{"compound": "trigonal BaIrO6Sb", "space_group": "#149", "method": "DFT-r2SCAN", "slope of Eg versus pressure [meV/GPa]": 1.2, "calculated dE_g/d ln V [eV]": -0.11, "calculated dE_g^dir/d ln V [eV]": -0.46, "log-log slope of magnetic moment versus volume": 0.09, "hydrostatic bulk modulus [GPa]": 87.3}
{"compound": "monoclinic tetraphosphorus hexasulfide", "space_group": "#11", "method": "r²SCAN+rVV10", "slope of Eg versus pressure [meV/GPa]": -195, "calculated dE_g/d ln V [eV]": 2.38, "calculated dE_g^dir/d ln V [eV]": 2.42, "hydrostatic bulk modulus [GPa]": 12.2}
{"compound": "CaPtF6", "space_group": "P-31c", "method": "DFT-r2SCAN", "slope of Eg versus pressure [meV/GPa]": 5.3, "calculated dE_g/d ln V [eV]": -0.12, "calculated dE_g^dir/d ln V [eV]": -0.12, "hydrostatic bulk modulus [GPa]": 22.0}
{"compound": "orthorhombic cobalt chromate", "space_group": "#62", "method": "r²SCAN+U", "slope of Eg versus pressure [meV/GPa]": -50.0, "calculated dE_g/d ln V [eV]": 1.85, "calculated dE_g^dir/d ln V [eV]": 1.99, "log-log slope of magnetic moment versus volume": 0.01, "hydrostatic bulk modulus [GPa]": 36.9}
{"compound": "BaTiSi3O9", "space_group": "P-6c2", "method": "DFT-r2SCAN", "slope of Eg versus pressure [meV/GPa]": 37.4, "calculated dE_g/d ln V [eV]": -4.49, "calculated dE_g^dir/d ln V [eV]": -5.02, "hydrostatic bulk modulus [GPa]": 120, "experiment": "bulk modulus = 117.9 GPa (benitoite, low-pressure hexagonal, single crystal, single-crystal X-ray diffraction compression)"}
{"compound": "orthorhombic FeO3Tl", "space_group": "#62", "method": "r²SCAN+U", "slope of Eg versus pressure [meV/GPa]": 8.9, "calculated dE_g/d ln V [eV]": -1.61, "calculated dE_g^dir/d ln V [eV]": -1.43, "log-log slope of magnetic moment versus volume": 0.09, "hydrostatic bulk modulus [GPa]": 180}
{"compound": "rhombohedral lanthanum aluminate", "method": "DFT-r2SCAN", "slope of Eg versus pressure [meV/GPa]": -6.4, "calculated dE_g/d ln V [eV]": 1.29, "calculated dE_g^dir/d ln V [eV]": 1.88, "hydrostatic bulk modulus [GPa]": 201, "experiment": "bulk modulus = 195.8 GPa (average of Carpenter et al.'s measured elastic constants)"}
{"compound": "NH4Br", "space_group": "P-43m", "method": "r²SCAN+rVV10", "slope of Eg versus pressure [meV/GPa]": 193, "calculated dE_g/d ln V [eV]": -4.67, "calculated dE_g^dir/d ln V [eV]": -4.26, "hydrostatic bulk modulus [GPa]": 24.2, "experiment": "NH4Br (solid, Pm-3m): bulk modulus = 16.6 GPa (single crystal, 300 K, from single-crystal elastic constants, cubic)"}
{"compound": "orthorhombic SbScTe3", "space_group": "#62", "method": "r²SCAN+rVV10", "slope of Eg versus pressure [meV/GPa]": -21.9, "calculated dE_g/d ln V [eV]": 0.58, "calculated dE_g^dir/d ln V [eV]": 0.11, "hydrostatic bulk modulus [GPa]": 26.5}
{"compound": "monoclinic BaCrO6Te", "space_group": "#5", "method": "DFT-r2SCAN", "slope of Eg versus pressure [meV/GPa]": -5.3, "calculated dE_g/d ln V [eV]": 0.49, "calculated dE_g^dir/d ln V [eV]": 0.40, "log-log slope of magnetic moment versus volume": 0.26, "hydrostatic bulk modulus [GPa]": 92.3}
{"compound": "trigonal BaCrH8Mg2", "space_group": "#164", "method": "DFT-r2SCAN", "slope of Eg versus pressure [meV/GPa]": -26.0, "calculated dE_g/d ln V [eV]": 1.17, "calculated dE_g^dir/d ln V [eV]": 0.39, "log-log slope of magnetic moment versus volume": 0.24, "hydrostatic bulk modulus [GPa]": 44.9}
{"compound": "orthorhombic ordered Sr0.75Ca0.25S", "space_group": "#65", "method": "r²SCAN+rVV10", "slope of Eg versus pressure [meV/GPa]": -38.0, "calculated dE_g/d ln V [eV]": 2.14, "calculated dE_g^dir/d ln V [eV]": 2.14, "hydrostatic bulk modulus [GPa]": 56.2}
{"compound": "monoclinic AlH2Na3O9P2", "space_group": "#12", "method": "DFT-r2SCAN", "slope of Eg versus pressure [meV/GPa]": 80.0, "calculated dE_g/d ln V [eV]": -5.24, "calculated dE_g^dir/d ln V [eV]": -5.26, "hydrostatic bulk modulus [GPa]": 65.4}
{"compound": "orthorhombic F4NiSr", "space_group": "#36", "method": "r²SCAN+U", "slope of Eg versus pressure [meV/GPa]": -7.4, "calculated dE_g/d ln V [eV]": 0.54, "calculated dE_g^dir/d ln V [eV]": 0.54, "log-log slope of magnetic moment versus volume": 0.02, "hydrostatic bulk modulus [GPa]": 72.7}
{"compound": "rhombohedral RbS2Sm", "space_group": "#166", "method": "r²SCAN+rVV10", "remark": "4f levels left out", "slope of Eg versus pressure [meV/GPa]": -43.2, "calculated dE_g/d ln V [eV]": 2.01, "calculated dE_g^dir/d ln V [eV]": 2.30, "hydrostatic bulk modulus [GPa]": 46.6}
{"compound": "monoclinic magnesium sesquicarbide", "space_group": "#12", "method": "DFT-r2SCAN", "slope of Eg versus pressure [meV/GPa]": 18.8, "calculated dE_g/d ln V [eV]": -2.13, "calculated dE_g^dir/d ln V [eV]": -3.33, "hydrostatic bulk modulus [GPa]": 113, "experiment": "bulk modulus = 103 GPa (β, monoclinic)"}